{"compound": "AlB2-type vanadium diboride", "space_group": "P6/mmm, #191", "observed": "volume = 7.82 Å³/atom (diffraction)", "method": "r²SCAN", "volume per atom [Å³/atom]": 7.8}
{"compound": "In4GaScN6", "space_group": "Cm, #8", "method": "GFN1-xTB (tight binding)", "volume per atom [Å³/atom]": 13.8}
{"compound": "TiNi3", "space_group": "Pm-3m", "system": "on the lattice of TiPt3", "method": "r²SCAN", "elastic stiffness coefficient c44 [GPa]": 45.22, "highest spin moment of any atom [Bohr magnetons]": 0.000, "Poisson's ratio (Hill)": 0.097, "longitudinal acoustic velocity (polycrystalline average) [km s⁻¹]": 3.922, "transverse elastic wave velocity in the polycrystal [km s⁻¹]": 2.620, "Debye temperature Θ_D from the average sound velocity [K]": 344.9}
{"compound": "rock-salt silver monochloride", "space_group": "Fm-3m, #225", "observed": "smallest direct gap = 5.15 eV (single crystal, direct transition at zone centre)", "method": "GGA-PBE", "calculated minimum vertical band gap [eV]": 3.211}
{"compound": "Zn2SeTe", "space_group": "Pm, #6", "system": "biaxial ε_∥ = -1.5%, (001) plane", "method": "PET-OMat-S+D3(BJ) (machine-learned potential)", "E_strain [meV per atom]": 3.964, "direction-averaged in-plane stress σ_ip (positive for tension) [GPa]": -1.738}
{"compound": "SiGe5Sb8", "space_group": "Pm, #6", "method": "GGA-PBE", "DOS near E_F (about ±0.4 eV) [states/eV per atom]": 0.373}
{"compound": "TiPtS4", "space_group": "P-3m1, #164", "method": "optB88-vdW", "elastic stiffness coefficient c44 [GPa]": 17.00, "Poisson's ratio (Hill)": 0.233}
{"compound": "TiSiC2", "space_group": "P-4m2, #115", "method": "SevenNet-0 (machine-learned potential)", "softest optical mode frequency at q = 0 (negative if unstable) [cm⁻¹]": 252.7}
{"compound": "MnSO4", "space_group": "Cmcm", "system": "spins alternating (001) planes", "observed": "MnSO4 (Cmcm): ordered moment = 4.8 μB (for Mn, 4.2 K, neutron powder diffraction)", "method": "r²SCAN", "highest spin moment of any atom [Bohr magnetons]": 4.589, "total energy relative to the ferromagnetically initialized calculation [meV per Mn atom]": -9.40}
{"compound": "Pb3HfTi2O9", "space_group": "Cmmm", "system": "at 2 GPa", "method": "optB88-vdW", "remark": "doubtful", "effective mass of electrons [mₑ]": 0.73}
{"compound": "RbO", "space_group": "F-43m, #216", "method": "DFT-LDA", "volume per atom [Å³/atom]": 27.3}
{"compound": "Bi2Te3-type In2Te3", "space_group": "R-3m", "observed": "In2Te3 (F-43m): formation enthalpy = -47 kcal/mol (298 K)", "method": "PBE+D3(BJ)", "formation enthalpy [eV per atom]": -0.25}